When AlAs (F-43m) is measured, the volume is 22.67 Å³/atom (diffraction). With r²SCAN, we obtain for wurtzite AlAs in #186 a volume of 22.9 Å³/atom.

With GGA-PBEsol, we obtain for RhNi2AgAl4 in #123 a volume of 13.2 Å³/atom.

Calculations on Sr3Ag2Mg2P4 in #164 ((10-10) plane strained biaxially by +1%) with CAM-B3LYP yield a calculated smallest direct gap of 3.696 eV, an energy relative to the unstrained cell of 1.497 meV/atom and a mean in-plane stress, positive in tension of 1.197 GPa.

Calculations on CdCuOS in #129 with r²SCAN yield a lowest optical phonon at the zone centre (negative if imaginary) of 27.67 cm⁻¹.

With GGA-PBEsol, we obtain for SrAuSn in #194 (remark: doubtful: it relaxed to a cell whose proportions differ from the given one's by over 8%) a density of states within about 0.2 eV of the Fermi level of 0.682 states/eV per atom, a Drude plasma energy (mean over directions) of 4.541 eV, a Drude plasma energy (in the basal plane) of 3.900 eV, a Drude plasma energy (along c) of 5.608 eV, a resistivity times mean free path, ρλ (mean over directions) of 14.82 10⁻¹⁶ Ω m² and a resistivity times mean free path, ρλ (in the basal plane) of 19.74 10⁻¹⁶ Ω m².

Calculations on Al4NAs3 in #38 with mBEEF (remark: doubtful: the average over energy may be far from the value at the Fermi level itself, and can even change the other way) yield a density of states within about 0.2 eV of the Fermi level of 0.057 states/eV per atom.

Calculations on Zr3N in #167 with MACE-MPA-0 (machine-learned potential) yield a volume of 18.2 Å³/atom.

Calculations on Ag4Al in Cmmm with GGA-PBEsol yield a longitudinal speed of sound in a polycrystal of 3.802 km/s, a transverse speed of sound in a polycrystal of 1.552 km/s and an elastic Debye temperature of 200.5 K.

With HSE12s+SOC, we obtain for Ir4In4AlB in #12 (remark: doubtful: the cell and its end members may not have kept one structure) an energy of mixing from Ir2In2B and Ir2In2Al in the Immm structure of -28.57 meV/atom.

With r²SCAN, we obtain for BeCdZn2Te4 in #160 a static dielectric constant of 10.2.

In the lab, MoS2 (R3m) shows a volume of 17.73 Å³/atom (diffraction). With LDA, we obtain for 3R-MoS2 in #160 a volume of 16.8 Å³/atom.

With HSE, we obtain for Cd2SiGePAs3 in #1 a volume of 23.9 Å³/atom.

With PBEsol+DMFT, we obtain for RhAl in #166 a calculated band gap of 0.00 eV.

With AM05, we obtain for SrCa3Se8 in #3 (remark: doubtful: the gap is so narrow that the bands may be inverted) an electron effective mass of 0.11 m_e.

With GGA-PBEsol, we obtain for Ta2Zr in C2/m a density of states within about 0.4 eV of the Fermi level of 1.328 states/eV per atom and a highest zone-centre vibration of the computed cell of 171.9 cm⁻¹.

With GGA-PBEsol, we obtain for CaYCdAg in #216 a resistivity at 300 K of 21.3 μΩ cm.

With r²SCAN, we obtain for BaAg2GeSSe3 in #1 (-2% uniaxial deformation along [100]) an energy relative to the unstrained cell of 1.377 meV/atom and a uniaxial stress, positive in tension of -0.830 GPa.

With r2SCAN+D3(BJ), we obtain for PoSe2 in #12 (remark: without LO-TO splitting) a highest zone-center phonon of 208 cm-1.

Calculations on RuPt2CuAl2 in #115 with GGA-PBEsol yield a resistivity at 300 K of 44.5 μΩ cm.

With BEEF-vdW, we obtain for Ba4MnZn3Ge4 in #121 a formation energy of -0.44 eV/atom.

With r²SCAN, we obtain for RbLi2SeCl in #107 a volume of 24.1 Å³/atom.

Calculations on Ni2WCu in #123 with r²SCAN yield a formation energy of 0.05 eV/atom.

In the lab, YZn2 (Imma) shows a formation enthalpy of -143.8 kJ/mol (powder, 298 K, zinc vapour pressure by dew point). With r²SCAN, we obtain for YZn2 in #189 a formation energy of -0.41 eV/atom.

Calculations on VFe in #221 with GGA-PBEsol (remark: without LO-TO splitting) yield a highest zone-center phonon of 212 cm-1.